First-principles data

At the MACE-MPA-0 (machine-learned potential) level, Nb2SiAs (P6_3/mmc) shows a volume per atom of 17.3 A^3/atom.
According to DFT-PBE, Sr2IrNiO6 (I4/m) (at 8 GPa) has a density of states at the Fermi level of 0.159 states/eV per atom and a maximum local spin moment of 1.659 μB.
According to DFT (LDA), a two-dimensional (2D) nanosheet of WTeSe has a CBM depth below vacuum of 3.58 eV.
According to DFT-PBEsol, GeSiC2 (P3m1) (remark: doubtful: the cell isn't fully relaxed) has an E_form of 0.65 eV per atom.
At the PBE+D3(BJ) level, CdI2-type MgBr2 (P-3m1) (under biaxial strain of +0.5% in the (0001) plane) (remark: doubtful) shows an extraordinary minus ordinary refractive index of -0.093.
According to DFT-PBEsol, Sb2AsPO8 (C2) (remark: doubtful) has a hole eff. mass (directional harmonic avg.) of 1.712 m_0.
According to PET-MAD-S 1.6 (machine-learned potential), cubic ZrN (under biaxial strain of +0.75% in the (001) plane) has a lowest zone-centre optic mode frequency (negative when imaginary) of 454.7 cm-1.
At the DFT-PBE level, HfZr2N3 (P2_1/m) shows an E_form of -1.76 eV per atom.
According to DFT-PBEsol, Ag3Cu5O4 (Cm) (under biaxial strain of +3% in the (001) plane) (remark: doubtful: the gap is so narrow that the bands may be inverted) has a hole eff. mass (directional harmonic avg.) of 0.924 m_0.
At the PBE+rVV10L level, TiMoAlC (P-3m1) (under biaxial strain of +2% in the (0001) plane) shows a density of states within about 0.2 eV of the Fermi energy of 0.297 states/eV per atom.
According to DFT-PBEsol, Ga5Al5C6As2 (P3m1) (-0.5% biaxial strain in the (0001) plane) has a volume per atom of 14.0 A^3/atom.
According to DFT-PBE, cubic perovskite LaAlO3 (uniaxial [110] strain of +3%, laterally clamped) has a calculated lowest direct bandgap of 3.366 eV. In experiments on unstrained LaAlO3 (R-3c), the band gap is 5.6 eV (single crystal, optical measurement).
According to B3LYP, I-AuBr ([001], [100] shear strain component = +3.6%) has a calculated lowest direct bandgap of 3.023 eV.
At the DFT-PBEsol level, RhCoPt2 (C2/m) shows a density of states within about 0.2 eV of the Fermi energy of 1.420 states/eV per atom, a Fermi-surface average of v_F of 2.992 10⁵ m/s, a spin polarisation of the electronic states near the Fermi level of -13.69 % and a maximum local spin moment of 1.978 μB.
According to DFT-PBE, In3AsSb2 (Imm2) (-1.5% uniaxial strain along [100]) has an a-axis lattice constant of 4.529 Å, a lattice parameter b of 13.77 Å, a lattice parameter c of 6.514 Å, a density of 5.418 g/cm3, an average distance from each atom to its closest neighbor of 2.742 Å and a d_min(In–first shell) of 2.683 Å.
According to DFT (LDA), Tl2CO (P3m1) has a volume per atom of 17.7 A^3/atom.